Calculated properties

Within r2SCAN, Ru7Ti6Sb3 (P3m1, no. 156) is found to have a transport spin polarization (negative if minority spins dominate) of 0.0 %, a lowest Drude plasma frequency in any crystal direction of 0.96 eV, a ħω_p (largest principal component) of 1.22 eV, a ρλ figure of merit of 45.4 10⁻¹⁶ Ω m², a product of bulk resistivity and mean free path along the most favourable axis of 45.1 10⁻¹⁶ Ω m² and a highest ρλ among the transport axes of 46.0 10⁻¹⁶ Ω m².
Within the Wannier-Mott model (on r2SCAN's masses and permittivity), KSnP (P3m1) is found to have an a_exc (Wannier-Mott) of 37.7 Å and an Eb (Wannier-Mott) of 0.025 eV.
Within r2SCAN, SrGe3 (Pm-3m, no. 221) is found to have an average volume per atom of 22.2 Å³ per atom.
Within r2SCAN, Be2RuSi (I4/mmm, no. 139) is found to have a density ρ of 5.79 g/cm^3, an E_coh of 4.91 eV/atom and a density of states at the Fermi level of 0.339 per eV per atom.
Within HSE06, PtGeS (Pca21, no. 29) is found to have an E_f of -0.71 eV/atom.
CaCu2Ge2 (I4/mmm) was studied in r2SCAN, where its transport spin polarization (negative if minority spins dominate) equals 0.0 %.
HfZnN2 (R-3m, no. 166) was studied in r2SCAN+rVV10, where its electric field gradient Vzz at the Zn site equals -23.05 10²¹ V/m², its Zn quadrupolar asymmetry parameter ηQ equals 0.00, its highest ⁶⁷Zn NQR transition frequency ν_NQR equals 20.40 MHz and its CQ(⁶⁷Zn) equals 68.00 MHz.
Pd3LaB2 (P6/mmm, no. 191) was studied in r2SCAN (remark: the magnetic order is undecided), where its net spin moment equals 0.06 μ_B/atom.
NbTiSbO6 (P21/c, no. 14) was studied in r2SCAN, where its calculated Kane energy EP of the lowest direct interband transition equals 0.07 eV.
BaAuInSb (Cmcm) was studied in r2SCAN+rVV10, where its E_f equals -0.77 eV/atom.
MnCoLi3O5 (C2/m, no. 12) was studied in r2SCAN+U (remark: the magnetic order is undecided), where its net spin moment equals 0.00 μ_B/atom.
Within r2SCAN, CsWO2F3 (Ima2) is found to have a calculated bandgap energy of 4.75 eV.
Within PBEsol, CaZn (Pm-3m) is found to have a bulk resistivity at room temperature of 14.8 μΩ·cm.
K2TeSe2 (Cmc21, no. 36) was studied in r2SCAN+rVV10, where its density ρ equals 3.86 g/cm^3, its energy relative to the most stable decomposition products equals -49 meV/atom and its E_coh equals 2.93 eV/atom.
ordered LiSn0.5Ge0.5S2 (Fmm2, no. 42) was studied in r2SCAN+rVV10, where its density ρ equals 3.39 g/cm^3, its energy relative to the most stable decomposition products equals 29 meV/atom and its E_coh equals 3.76 eV/atom.
Within r2SCAN, Be2SiC2 (P42/nmc, no. 137) is found to have an average volume per atom of 8.2 Å³ per atom.
Within linear response in PBEsol, ordered Zr0.75Ti0.25N (R-3m, no. 166) is found to have a dimensionless e-ph coupling constant of 0.70.
HfIn2F6 (P-3m1, no. 164) was studied in r2SCAN+rVV10, where its E_f equals -3.06 eV/atom.
ScBC (P63/mmc, no. 194) was studied in r2SCAN, where its bulk resistivity at room temperature equals 6.5 μΩ·cm.
Within r2SCAN+rVV10, Au2Se (P4/nmm) is found to have an average volume per atom of 24.0 Å³ per atom.
Within r2SCAN, ZnCN2 (C2/c, no. 15) is found to have a calculated smallest direct band-gap energy Eg,dir of 3.36 eV.
Ge3TeI2Br2 (Cm, no. 8) was studied in r2SCAN+rVV10, where its E_f equals -0.31 eV/atom.
Within r2SCAN, Sn2CuBa (Cmcm, no. 63) is found to have an E_f of -0.50 eV/atom.
Within r2SCAN, SnCuLa3S7 (P63, no. 173) is found to have an E_f of -1.79 eV/atom.
When RhTe (P63/mmc) is measured, the volume is 19.51 Å³/atom (diffraction). Within r2SCAN, NiAs-type RhTe is found to have an average volume per atom of 20.0 Å³ per atom.
Th2O2Te3 (P4mm, no. 99) was studied in r2SCAN+rVV10, where its solar absorptivity of a planar surface equals 52 %, its quasi-static Q_LSPR (−ε1/ε2) at 633 nm equals 0.00, its spectral reflectance at 633 nm equals 31 % and its reflectance difference between polarizations at 633 nm equals 13 points.
CsHBr2 (I4/mcm, no. 140) was studied in r2SCAN+rVV10, where its E_f equals -1.19 eV/atom.
Measurements on AlH3 (R-3c) find an optical gap of 3.72 eV (powder, UV-vis diffuse reflectance absorption edge). AlH3 (P63/mmc, no. 194) was studied in HSE06+D3, where its calculated bandgap energy equals 2.64 eV.
HfSeS2 (Pm) was studied in HSE06 with spin-orbit coupling, where its difference between the direct and fundamental band gaps (HSE06+SOC) equals 0.08 eV and its decrease in the HSE06 bandgap on including SOC equals 0.03 eV.
Within r2SCAN+rVV10, Bi3Te2Cl5 (P3, no. 143) is found to have an E_f of -0.87 eV/atom.
ordered NaBr0.5Cl2.5 (C2/m, no. 12) was studied in r2SCAN+rVV10, where its E_f equals -1.11 eV/atom.
HgHSO4 (P21/c) was studied in HSE06+D3, where its calculated bandgap energy equals 4.75 eV.